[MACE-MPA-0+D3(BJ) (machine-learned potential)] trigonal Ba1 H1 P1 Zn1 [No. 156]: volume = 19.1 Å³ per atom
[r2SCAN+SOC] tetragonal In4 Ti5 Zn2 Zr1 [No. 107]: volume = 18.2 Å³ per atom
[HISS] hexagonal Au5 Ti1 [No. 189]: volume = 17.0 Å³ per atom
[PET-OMat-S (machine-learned potential)] hexagonal Cd1 Si1 Y1 [No. 189]: volume = 21.6 Å³ per atom
[optB88-vdW] rhombohedral Au1 H2 Li1 [No. 166], -3% axial strain in the [0001] direction: volume = 10.5 Å³ per atom
[LDA] tetragonal Fe1 Hg1 N1 Ni2 [No. 123]: volume = 11.0 Å³ per atom
[GGA-PBEsol] rhombohedral Al1 Cu1 S2 [No. 166]: volume = 18.2 Å³ per atom; vs observed: Al1 Cu1 S2 (I-42d): volume = 18.57 Å³/atom (diffraction)
[MS1] tetragonal Fe1 Pd1 Pt1 Ta1 [No. 119], -1% biaxial strain parallel to (001): volume = 14.3 Å³ per atom
[r²SCAN] orthorhombic Ba2 O6 Sn1 Ti1 [No. 38]: volume = 13.6 Å³ per atom
[PET-OMat-S (machine-learned potential)] rhombohedral Al4 As1 N1 P2 [No. 160]: volume = 18.7 Å³ per atom
[rMS-RPBEl] Ta2WRu [Fm-3m]: volume = 16.1 Å³ per atom
[r²SCAN] CsCl-type CsI [Pm-3m], at 2 GPa: volume = 43.6 Å³ per atom; vs observed: CsI (Pm-3m) at ambient pressure: volume = 47.62 Å³/atom (diffraction)
[r²SCAN] rhombohedral Al4 As4 In1 Sb1 [No. 160], +1% biaxial strain parallel to (11-20): volume = 25.6 Å³ per atom
[r²SCAN] LaAuSO2 [P21], -3.6% biaxial strain in the (001) plane: volume = 19.4 Å³ per atom
[LDA] monoclinic Cd1 Se3 Te1 Zn3 [No. 8]: volume = 24.5 Å³ per atom
[r²SCAN] cubic Ga1 Ni1 Ta1 [No. 216], +2% biaxial strain parallel to (001): volume = 15.8 Å³ per atom